Simulation summary

Within r²SCAN, Ni4PtSe8 (C2/m) is found to have a heat of formation of -0.30 eV atom⁻¹.
C22H20N2O3 (P1) was studied in HSE06, where its theoretical minimum direct band gap equals 3.16 eV and its theoretical band gap with SOC equals 3.16 eV.
Within r²SCAN, Ga6Cr4Se15 (Cm, #8) is found to have a Pugh's ratio B/G of 1.81, a longitudinal acoustic velocity of 3.96 km s⁻¹, a transverse elastic wave velocity v_t of 2.23 km s⁻¹, an average speed of sound of 2.48 km s⁻¹, a T_Debye of 258 K and a κ_L,min of 0.57 W/(m K).
Within r²SCAN, Nb4CrSi3 (I4/mcm) (remark: metallic, and in good metals electrons carry most of the heat) is found to have a Pugh's ratio B/G of 1.65, a longitudinal acoustic velocity of 7.02 km s⁻¹, a transverse elastic wave velocity v_t of 4.06 km s⁻¹, an average speed of sound of 4.51 km s⁻¹, a T_Debye of 540 K and a κ_L,min of 1.4 W/(m K).
Ba2Pd2Al (Fdd2, #43) was studied in r²SCAN, where its CIELAB lightness L* equals 75, its colour parameter a* equals 4, its CIELAB b* equals 6 and its C* value in CIELAB color space equals 7.
Ti6ON (P-31c, #163) was studied in r²SCAN, where its main component V_zz of the EFG tensor at Ti equals -3.08 ×10²¹ V/m², its η_Q(Ti) equals 0.96, its Ti quadrupolar coupling constant C_Q (absolute value) equals 18.4 MHz, its position of the highest-frequency peak in the titanium NQR spectrum equals 3.55 MHz, its main component V_zz of the EFG tensor at O equals -0.31 ×10²¹ V/m² and its η_Q(O) equals 0.00.
K2PbBe2F8 (R-3m, #166) was studied in r²SCAN, where its main component V_zz of the EFG tensor at K equals -1.51 ×10²¹ V/m², its η_Q(K) equals 0.00, its K quadrupolar coupling constant C_Q (absolute value) equals 2.20 MHz, its position of the highest-frequency peak in the potassium NQR spectrum equals 1.10 MHz, its main component V_zz of the EFG tensor at Pb equals -17.4 ×10²¹ V/m² and its η_Q(Pb) equals 0.00.
MgMnVO4 (C2221) was studied in r2SCAN+U, where its maximum local spin magnetic moment μ_spin within a sphere equals 4.00 μB and its stabilization energy of the best altermagnetic state over the best competing magnetic state equals -9.5 meV per magnetic atom.
K2CdNp3O12 (P-1) was studied in r2SCAN+U, where its average atomic basin volume of potassium from Bader analysis equals 22.1 Å³, its average atomic basin volume of cadmium from Bader analysis equals 14.4 Å³, its average atomic basin volume of neptunium from Bader analysis equals 13.8 Å³ and its average atomic basin volume of oxygen from Bader analysis equals 16.7 Å³.
CsBa2NpI8 (P2/m, #10) was studied in r2SCAN+U, where its main component V_zz of the EFG tensor at Cs equals 4.32 ×10²¹ V/m², its η_Q(Cs) equals 0.64, its Cs quadrupolar coupling constant C_Q (absolute value) equals 0.359 MHz, its position of the highest-frequency peak in the cesium NQR spectrum equals 0.074 MHz, its main component V_zz of the EFG tensor at Ba equals 4.51 ×10²¹ V/m² and its η_Q(Ba) equals 0.51.
CsIn2Sn2Cl7 (Imm2, #44) was studied in r2SCAN+rVV10, where its distance between the nearest tin and chlorine atoms equals 2.54 Å, its distance between the nearest indium and chlorine atoms equals 2.82 Å and its distance between the nearest cesium and chlorine atoms equals 3.54 Å.
Within r2SCAN+rVV10, Tl3TaSe3S (R3m) is found to have a bulk elastic modulus of 26 GPa.
Within r2SCAN+rVV10, BiCuIn4Se8 (R3m) is found to have a CIELAB lightness L* of 65, a colour parameter a* of 0.00, a CIELAB b* of -2 and a C* value in CIELAB color space of 2.
TlFeI3 (Pnma) was studied in HSE06, where its theoretical minimum direct band gap equals 3.10 eV and its theoretical band gap with SOC equals 2.52 eV.
Iridium-193 Mössbauer spectra of Y3Fe2Ir4 (P-1, #2) was studied in r²SCAN, where its site-averaged isomer shift δ_IS (rel. to Ir metal) equals 1.17 mm/s.
Mg2Zn16Ga (R3m, #160) was studied in r²SCAN, where its Zn 3d electron count per atom (filled states) equals 10, its mean energy of the filled zinc 3d states measured from the Fermi level equals -8.01 eV, its Ga 4s electron count per atom (filled states) equals 1.7, its mean energy of the filled gallium 4s states measured from the Fermi level equals -6.47 eV, its Ga 4p electron count per atom (filled states) equals 3.5 and its mean energy of the filled gallium 4p states measured from the Fermi level equals -3.69 eV.
Within r2SCAN shifted to the HSE06 gap + spin-orbit coupling, RbTl2PaSe4 (P2/m, #10) is found to have a refractive index at 589 nm nearly normal to the ab plane of 2.74, an index of refraction along b at a wavelength of 589 nm of 2.97 and a refractive index at 589 nm for light polarized at 8° to a of 3.23.
Within r²SCAN, tin-119 Mössbauer spectra of Y2MgIr4Sn3 (P-4m2, #115) is found to have a mean IS (vs. CaSnO3 or SnO2) of 1.45 mm/s.
Within r²SCAN, CeBe13 (Fm-3c) is found to have an imaginary part of the interband dielectric function at 0.5 eV of 67, an imaginary part of the interband dielectric function at 0.75 eV of 26, an imaginary part of the interband dielectric function at 1 eV of 24, an imaginary part of the interband dielectric function at 1.25 eV of 18, an imaginary part of the interband dielectric function at 1.5 eV of 18 and an imaginary part of the interband dielectric function at 2 eV of 16.
Hf3Zr3AlSb2 (P-62m) was studied in r²SCAN, where its bulk elastic modulus equals 118 GPa.
Within r²SCAN, Y3AuN (Pm-3m, #221) is found to have an Y 4d electron count per atom (filled states) of 1.9, a mean energy of the filled yttrium 4d states measured from the Fermi level of -2.12 eV, an Au 5d electron count per atom (filled states) of 9.5, a mean energy of the filled gold 5d states measured from the Fermi level of -4.33 eV, a N 2p electron count per atom (filled states) of 4.2 and a mean energy of the filled nitrogen 2p states measured from the Fermi level of -3.87 eV.
(NH4)2ReI6 (P4/mnc) was studied in r2SCAN+rVV10, where its cell volume per atom equals 20.8 Å3/atom. Measurements on it find a volume of 20.53 Å³/atom (diffraction).
ScZn2Al (Cmcm, #63) was studied in r²SCAN, where its average atomic basin volume of scandium from Bader analysis equals 11.5 Å³, its average atomic basin volume of zinc from Bader analysis equals 18.8 Å³ and its average atomic basin volume of aluminum from Bader analysis equals 16.4 Å³.
NiRhZnSn (F-43m) was studied in r²SCAN, where its average atomic basin volume of nickel from Bader analysis equals 12.7 Å³, its average atomic basin volume of rhodium from Bader analysis equals 17.4 Å³, its average atomic basin volume of zinc from Bader analysis equals 11.5 Å³ and its average atomic basin volume of tin from Bader analysis equals 15.8 Å³.